{"formula": "Al3NiRu2", "sg": "Cmmm", "xc": "PBEsol", "longest Ru bond length in the first coordination shell [Å]": 3.019}
{"formula": "defect chalcopyrite In2Se4Zn", "lab value": "volume 26.60 Å³/atom (diffraction)", "xc": "PBE", "V/N [Å3/atom]": 28}
{"formula": "O6RuSnSr2", "sg": "P4/mmm", "case": "at 4 GPa", "xc": "PBE", "remark": "not the ground state", "change in cell volume [%]": -2.485}
{"formula": "alpha-ClNZr", "xc": "MACE-MPA-0+D3(BJ) (machine-learned potential)", "polycrystalline shear modulus in the Voigt-Reuss-Hill approximation [GPa]": 24.74, "Hill-averaged Young's modulus [GPa]": 60.16, "polycrystalline Poisson's ratio ν (Hill average)": 0.216}